Computed values

GGA-PBE predicts that Na2AgBi3S6 (C2/m) has a calculated energy gap of 0.88 eV.
Measurements on unstrained KTa0.5Nb0.5O3 (alloy) find a band gap of 3.6 eV. LAK predicts that K2TaNbO6 (R3m) (-4.5% biaxial strain in the (11-20) plane) has a calculated energy gap of 2.80 eV.
As measured, Se (hexagonal selenium, P3121) at ambient pressure has a band gap of 1.8 eV (quoted experimental value). PBEsol+D3(BJ) predicts that monoclinic Se (C2/m) (at 3 GPa) has a calculated energy gap of 0.00 eV.
B3LYP predicts that zinc-blende SnC (F-43m) has a calculated energy gap of 1.75 eV.
revTPSS predicts that monoclinic HfWTa2Si4 (Pm) has a calculated energy gap of 0.00 eV.
GGA-PBE gives trigonal Mg2CuPAs (P3m1) a calculated energy gap of 0.00 eV.
r²SCAN predicts that orthorhombic HfSnO4 (Cmmm) (+3% biaxial strain in the (001) plane, other dimensions held) has a calculated energy gap of 2.37 eV.
AM05 gives rhombohedral ordered Zr0.4Ti0.6N (R-3m) (+0.5% biaxial strain in the (0001) plane) a calculated energy gap of 0.00 eV.
Experiment gives Cd0.5Zn0.5S0.5Se0.5 (wurtzite, P63mc) a band gap of 2.43 eV (film, 300 K, optical transmission). HSE06@PBE predicts that trigonal ordered Cd0.5Zn0.5S0.5Se0.5 (P3m1) (+1% biaxial strain in the (0001) plane) has a calculated energy gap of 1.46 eV.
When GaAl2N3 (alloy, P63mc) is measured, the band gap is 4.87 eV (film, optical transmittance and reflectance). LAK gives trigonal GaAl2N3 (P3m1) (-1% biaxial strain in the (11-20) plane) a calculated energy gap of 3.98 eV.
Measurements on K2PdC2 (P-3m1) find an optical gap of 2.55 eV (at the absorption edge's inflection point, at an unstated temperature, by diffuse reflectance, on a powder). HSE gives trigonal K2PdC2 (P-3m1) a calculated energy gap of 2.24 eV.
r²SCAN predicts that a freestanding sheet of WSeTe has a calculated energy gap of 1.61 eV.